Calculated properties

DFT-LDA run on wurtzite GaN with Ca on 25% of the cation sites and Ta on 12.5% of the cation sites, stress-free, one quasi-random Ga30Ca12Ta6N48 cell (remark: not checked against measurements) finished: a = 3.326 angstrom, lattice constant c = 5.338 angstrom
r2SCAN meta-GGA run on Pd4La3 (R-3, no. 148) finished: a-axis length of the hexagonal cell = 14.013 angstrom, c (hexagonal axes) = 5.807 angstrom
DFT-LDA run on polar orthorhombic (Pca21) ZrO2 with Gd on 12.5% of the cation sites and F on 6.25% of the anion sites, stress-free, one quasi-random Zr28Gd4O60F4 cell (remark: not checked against measurements) finished: a = 5.246 angstrom, b lattice parameter = 5.064 angstrom, lattice constant c = 5.096 angstrom
DFT-LDA run on cubic zinc-blende AlN with 16.7% of the cations substituted by Zn and 16.7% by Si, relaxed lattice parameters and positions (zero stress), one Al32Zn8Si8N48 SQS, no configurational averaging (remark: not checked against measurements) finished: a = 4.334 angstrom
r2SCAN+rVV10 run on perovskite modification of LaLuO3, P21/m film in (001) orientation, strained +2% along both in-plane directions, a ≤ b in the pseudocubic basis (remark: not checked against measurements) finished: lattice constant a = 4.233 angstrom, b-axis lattice constant = 4.233 angstrom, lattice parameter c = 4.088 angstrom, volume per formula unit = 73.22 Å3, avg. ∠M–X–M (X = anion linking MX₆ octahedra) = 142.8 degrees, largest cell-angle deviation Δθ_max from 90° = 1.8 degrees
DFT-LDA run on rutile TiO2 with 1 Al for Ti and 1 F for O in 8 formula units, lowest arrangement found, (110) film clamped to the lattice of SnO2, space group P1, the ideal rutile cell's axes a ≤ b (remark: not checked against measurements) finished: lattice constant a = 4.530 angstrom, b-axis lattice constant = 4.553 angstrom, lattice parameter c = 3.192 angstrom, volume per formula unit = 32.83 Å3, largest cell-angle deviation Δθ_max from 90° = 3.9 degrees
DFT (PBEsol) run on polar orthorhombic Hf0.5Zr0.5O2 whose cation sites are 12.5% Al and 6.25% Ce, with 3.12% of the O sites vacant to compensate, relaxed lattice parameters and positions (zero stress), one Hf13Zr13Al4Ce2O62 SQS, no configurational averaging (remark: not checked against measurements) finished: a = 5.239 angstrom, b lattice parameter = 4.996 angstrom, lattice constant c = 5.067 angstrom
r2SCAN meta-GGA run on SrTl2 (P63/mmc) finished: lattice constant a = 5.123 angstrom, lattice parameter c = 8.325 angstrom [measured: a = 5.074, c = 8.217 Å (diffraction)]
RPBE run on L21 AlZrCu2 finished: lattice constant a = 6.302 angstrom [measured: a = 6.215 Å (Cu2MnAl type)]
r2SCAN meta-GGA run on Ca2MgPt2 (Immm), axes a < b < c finished: lattice constant a = 4.293 angstrom, b lattice parameter = 5.839 angstrom, lattice parameter c = 8.765 angstrom
RPBE run on Cr3Si-type Mo3Si finished: lattice constant a = 4.9274 angstrom [measured: a = 4.888 Å (A15)]
RPBE run on In2RhLi (Fm-3m, no. 225) finished: lattice constant a = 6.592 angstrom